DFT results

Crystal & Symmetry & measured & Functional & Result \\
\hline
stannite Cu2ZnGeSe4 & I-42m & a = 5.61, c = 11.047 Å (stannite, 300 K) & r2SCAN+D4 & lattice parameter along the a axis 5.553 Å; c-axis length 11.153 Å \\
Pt5Se4 & P21/c & a = 6.584, b = 4.602, c = 11.1 Å (single crystal, X-ray diffraction, on the paper's own axes) & RPBE & lattice parameter along the a axis 6.713 Å; b-axis lattice constant 4.724 Å; c-axis length 11.366 Å; crystallographic angle β 101.62 deg \\
ordered Mg0.75Cd0.25 & P6_3/mmc & a = 6.273, c = 5.08 Å (hexagonal) & B3LYP & lattice parameter along the a axis 6.345 Å; c-axis length 5.094 Å \\
EuPO4 & P21/c & b = 6.864 Å (powder X-ray diffraction, on the paper's own axes) & r2SCAN0 & lattice parameter along the a axis 6.325 Å; b-axis lattice constant 6.857 Å; c-axis length 7.998 Å; crystallographic angle β 126.25 deg \\
θ-CuAl2 & I4/mcm & a = 6.063, c = 4.872 Å (CuAl2 type (tI12)) & RPBE & lattice parameter along the a axis 6.100 Å; c-axis length 4.921 Å \\
Na3VB6O13 & P2_12_12_1 & a = 7.736, b = 10.188, c = 12.57 Å (273 K, diffraction, on the paper's own axes) & r2SCAN & lattice parameter along the a axis 7.649 Å; b-axis lattice constant 10.173 Å; c-axis length 12.445 Å \\
Bi2I4O13 & P2_12_12_1 & a = 5.683, b = 12.394, c = 16.849 Å (163 K, diffraction, on the paper's own axes) & PBEsol & lattice parameter along the a axis 5.675 Å; b-axis lattice constant 12.278 Å; c-axis length 16.834 Å \\
antimony pentoxide (Sb2O5) & C2/c & a = 12.65, b = 4.78, c = 5.42 Å (powder, X-ray diffraction, on the paper's own axes) & r2SCAN+rVV10 & lattice parameter along the a axis 12.657 Å; b-axis lattice constant 4.787 Å; c-axis length 5.431 Å; crystallographic angle β 103.87 deg \\